Simulation summary

1. yttrium scandium titanium germanide Y₂ScTiGe₂ [Pccm, #49]: r²SCAN volume 22 Å^3/atom
2. Sc2PtIn [P4/mmm]: r²SCAN volume 20 Å^3/atom
3. BaRh8Ga6Bi2 [P4/nmm]: r²SCAN volume 17 Å^3/atom
4. CaCu5-type Co₅Th: r²SCAN volume 14 Å^3/atom [experimental value: volume = 14.43 Å³/atom (diffraction)]
5. barium lanthanum yttrium oxide Ba₃LaY₈O₁₆ [Pmn2₁, #31]: r²SCAN volume 15 Å^3/atom
6. Mo₂WC₂O₂ [R3̄m, #166]: r²SCAN volume 11 Å^3/atom
7. manganese nickel silicide Mn₂Ni₃Si [P6₃/mmc, #194]: r²SCAN volume 12 Å^3/atom
8. Mo₉Be₄Li₇Si₁₄N₃₆ [Cm, #8]: r2SCAN+rVV10 volume 9 Å^3/atom
9. indium telluride InTe [P6̄2c, #190]: r²SCAN volume 39 Å^3/atom [experimental value: InTe (Fm-3m): volume = 29.22 Å³/atom (diffraction)]
10. CsLa3SnTe3 [Pm-3m]: r2SCAN+rVV10 volume 38 Å^3/atom
11. Au₄Ge₃P₅ [P1, #1]: r²SCAN volume 20 Å^3/atom
12. Lu4Sn3O12 [P-1]: r²SCAN volume 13 Å^3/atom
13. tantalum indium selenide Ta₂₄InSe₇ [P4mm, #99]: r2SCAN+rVV10 volume 18 Å^3/atom
14. HfTiRu2 [P4/mmm]: r²SCAN volume 16 Å^3/atom
15. BaY2MnO5 [Pnma]: r2SCAN+U volume 14 Å^3/atom
16. rhombohedral TiBaO₃: r²SCAN volume 13 Å^3/atom [experimental value: volume = 12.84 Å³/atom (diffraction)]
17. Cs₂SiP₂ [Ibam, #72]: r²SCAN volume 33 Å^3/atom [experimental value: volume = 32.66 Å³/atom (diffraction)]
18. MnP2 [Pnnm]: r²SCAN volume 14 Å^3/atom
19. Cs₁₈O₅Te₃ [P2₁/m, #11]: r²SCAN volume 52 Å^3/atom
20. K₄Si₅O₁₂ [I4̄, #82]: r²SCAN volume 16 Å^3/atom
21. magnesium cobalt oxide Mg₅Co₂O₈ [Immm, #71], non-spin-polarized: r2SCAN+U volume 9 Å^3/atom
22. HfGeO4 [I41/amd]: r²SCAN volume 12 Å^3/atom [experimental value: HfGeO4 (I41/a): volume = 10.34 Å³/atom (diffraction)]
23. lanthanum yttrium iridium oxide La₁₆YIr₁₅O₄₈ [P1̄, #2]: r2SCANh volume 13 Å^3/atom
24. Zr₆C₅As₂ [R3̄m, #166]: r²SCAN volume 15 Å^3/atom
25. intermetallic RhZn [Pm3̄m, #221]: r²SCAN volume 13 Å^3/atom
26. vanadium cadmium carbide V₃Cd₄C₂ [R3̄m, #166]: r²SCAN volume 15 Å^3/atom
27. Bi₇MoO₃₂N₈ [Cm, #8]: r2SCAN+rVV10 volume 13 Å^3/atom
28. W₂Ti₂B₄C₃ [R3̄m, #166]: r²SCAN volume 9 Å^3/atom
29. yttrium bismuth vanadium oxide YBiV₂O₈ [I4̄m2, #119]: r²SCAN volume 14 Å^3/atom
30. intermetallic Ti₆TaZn₃Ga₁₈ [P4mm, #99]: r²SCAN volume 15 Å^3/atom
31. Ta₈CsB₂Te₈ [P4/m, #83]: r²SCAN volume 27 Å^3/atom
32. monoclinic CoGe [C2/m]: r²SCAN volume 13 Å^3/atom